{"formula": "PdGeO₂", "sg": "R3̄m", "case": "-1.2% isotropic strain within the (0001) plane", "xc": "PBEsol", "volume per atom [Å^3/atom]": 12}
{"formula": "TiZrHfN₃", "sg": "P3m1", "case": "+1.5% isotropic strain within the (0001) plane", "xc": "PBEsol", "near-Fermi-level density of states (DOS, window half-width ≈ 0.2 eV) [states/eV per atom]": 0.363}
{"formula": "InGa2Bi3", "sg": "P3m1", "case": "-0.8% biaxial strain in the (0001) plane", "xc": "SevenNet-l3i5 (machine-learned potential)", "volume per atom [Å^3/atom]": 35}
{"formula": "BN", "sg": "F-43m", "xc": "PBEsol", "remark": "without LO-TO splitting", "top zone-centre optical mode [cm^-1]": 1047, "expt.": "highest zone-centre phonon 1056 cm⁻¹ (zinc blende (cubic), Raman scattering)"}